Crystal	Space group	System	lab value	Theory	Remark	Result
ordered Hf0.5Ti1.5Zn	P-3m1	-	-	GGA-PBEsol	-	energy of formation -0.10 eV per atom
ReW2Ta2	I4mm	-	-	AM05	doubtful: it includes the strain energy of another functional's geometry	energy of formation -0.17 eV per atom
Mn2AlB2 MAB phase	Cmmm	+2% biaxial strain in the (001) plane	unstrained Mn2AlB2 (Cmmm): volume = 9.35 Å³/atom (diffraction)	MACE-MPA-0 (machine-learned potential)	-	volume 9.3 Å³ per atom
In3Al2N3P2	R3m	-	-	PET-OMat-S (machine-learned potential)	-	bulk modulus 94 GPa
Hf2Ti4CN5	P3m1	-	-	HSE	-	density of states within about 0.4 eV of the Fermi level 0.291 states/eV per atom
HfTaSi2	P4/mmm	-	-	GGA-PBEsol	without LO-TO splitting	top optical phonon 327 cm⁻¹
Li2AgPO4	I-42m	-	-	PET-MAD-S 1.6 (machine-learned potential)	-	volume 10.8 Å³ per atom
SnCl3Br	Pmn21	-	-	optB88-vdW	without LO-TO splitting	top optical phonon 351 cm⁻¹
RhBa2	Fm-3m	-	-	HSE	-	calculated band gap 0.00 eV
Ag3CaSi	I4mm	-	-	r²SCAN	-	resistivity from phonons at 300 K (in the basal plane) 22.77 μΩ cm; resistivity from phonons at 300 K (along c) 17.96 μΩ cm; electron-phonon coupling constant λ 0.499; electrons' mean free path at 300 K 6.753 nm
Ga2Ir2Gd	I4/mmm	+1% uniaxial strain along [001]	-	r²SCAN	without LO-TO splitting	top optical phonon 255 cm⁻¹
ZnPt3CaSr	R3m	-	-	HSE	-	lowest optical phonon at the zone centre (negative if imaginary) 81.18 cm⁻¹